Calculated properties

CdVO3 [Pm-3m], at 12 GPa by PBE → density of states within about 0.2 eV of the Fermi energy 0.345 states/eV per atom
BiO4Sb [Cmmm], (001) biaxial strain, ε = +0.8% by PBEsol → mean atomic volume 14.4 Å³ per atom [measured: unstrained BiO4Sb (C2/c): volume = 12.86 Å³/atom (293 K, diffraction)]
AgNiCu2 [Cm] by EAM (force field) → mean atomic volume 13.3 Å³ per atom
In4Al2P5Sb [Pm], -4.5% uniaxial strain along [001], other dimensions held by PBEsol → hole effective mass mh* harmonically averaged over directions 0.209 m₀, E_strain 20.45 meV per atom, σ_uniaxial (tensile > 0) -5.900 GPa
spinel CdCr2S4 by PET-OMat-S (machine-learned potential) → mean atomic volume 19.6 Å³ per atom [measured: volume = 19.05 Å³/atom (diffraction)]
AsIn4PSb2 [P1] by PET-OMat-S (machine-learned potential) → mean atomic volume 32.1 Å³ per atom
Ba4FeNiO8 [Pc], (001) biaxial strain, ε = +0.75% by CHGNet 0.3.0 (machine-learned potential) → E_strain 0.429 meV per atom, mean in-plane stress σ∥ (positive = tensile) 0.507 GPa
Cu2ZnSnSe4 [I-42m], -1.6% biaxial strain in the (001) plane by HSE06 → computed min. direct gap 0.623 eV [measured: unstrained Cu2ZnSnSe4 (I-4): band gap = 1.0 eV (direct)]
CuGaO4Si [Cc], (001) biaxial strain, ε = -1.5% by PBE → mean atomic volume 11.6 Å³ per atom
Y2Zn17 [R-3m], ε_[0001] = +1.2%, uniaxial by PBEsol → density of states within about 0.4 eV of the Fermi energy 0.234 states/eV per atom, E_strain 1.067 meV per atom, σ_uniaxial (tensile > 0) 1.980 GPa
Sb2AsPO10 [C2], +1.5% uniaxial strain along [001] by PBE → maximum first-shell As–neighbour separation r_max 1.721 Å, average strain perpendicular to the loading direction -0.111 %
InNaO [P-42m] by r2SCAN → mean atomic volume 21.4 Å³ per atom
eta-AuSn4 [Ccce] by WC → density of states within about 0.2 eV of the Fermi energy 0.427 states/eV per atom
wurtzite GaP by r2SCAN → computed Eg 1.75 eV [measured: GaP (P63mc): band gap = 2.19 eV (nanostructure, film, 10 K, photoluminescence excitation)]
BGaNSb [P3m1] by MACE-MPA-0 (machine-learned potential) → lowest optical-branch frequency at the BZ center (negative for an imaginary mode) 74.02 1/cm
Au2S3Sn [Cc] by HSE06@PBE → computed Eg 2.04 eV